Computed values

| compound | space group | system | functional | remark | result | experiment |
|---|---|---|---|---|---|---|
| SrO (strontium oxide) | #194 | - | mBEEF | - | volume per atom 17 A^3/atom | SrO (Fm-3m): volume = 17.18 Å³/atom (diffraction) |
| InB3P2Sb2 | #115 | - | r2SCAN+SOC | - | volume per atom 18 A^3/atom | - |
| Na2SnTeO6 | #146 | - | r²SCAN | without LO-TO splitting | highest phonon wavenumber at q = 0 (without LO–TO splitting) 678 cm-1 | - |
| Cr2Pt3 | #139 | - | r²SCAN | doubtful: it relaxed to a cell whose proportions differ from the given one's by over 8% | magnetic moment per atom 1.4 μ_B/atom | - |
| alpha-quartz silica | - | - | r²SCAN | - | a 4.921 angstrom; c 5.417 angstrom; mass density 2.635 g/cm³; average distance from each atom to its closest neighbor 1.612 angstrom | a = 4.913, c = 5.405 Å (alpha quartz, 298 K, X-ray powder diffraction), density = 2.7 g/cm³ (quartz, 298 K) |
| ZrTiZn4 | F-43m | +2.25% biaxial strain in the (001) plane, other dimensions held | PBEsol+DMFT | - | largest screened d-shell local moment in the paramagnetic phase 1.183 μB; largest instantaneous d-electron local moment 2.000 μB; mass enhancement m*/m 1.731 | - |
| Mo2N | P-31m | on the lattice of Nb2N | GGA-PBEsol | - | mean density of states in a window of roughly ±0.2 eV centred on E_F 0.688 states/eV per atom | - |
| KRb2BiF6 | #146 | - | GGA-PBEsol | - | mean clamped-ion dielectric constant 2.204; n_avg (long-wavelength limit, mean over directions) 1.485; optical anisotropy Δn (n_e − n_o) -0.012 | - |